## barium zinc arsenide BaZn2As2 (Pnma, orthorhombic), (010)-oriented surface, 8.4 Å thick layer
HSE06 results
calculated direct band gap: 1.473 eV

## wurtzite gallium(III) antimonide(11-20) surface, 8.6 Å thick layer
PBEsol results
calculated direct band gap: 1.282 eV
experiment: GaSb (P63mc): band gap = 0.84 eV (nanostructure, monochromated valence EELS onset)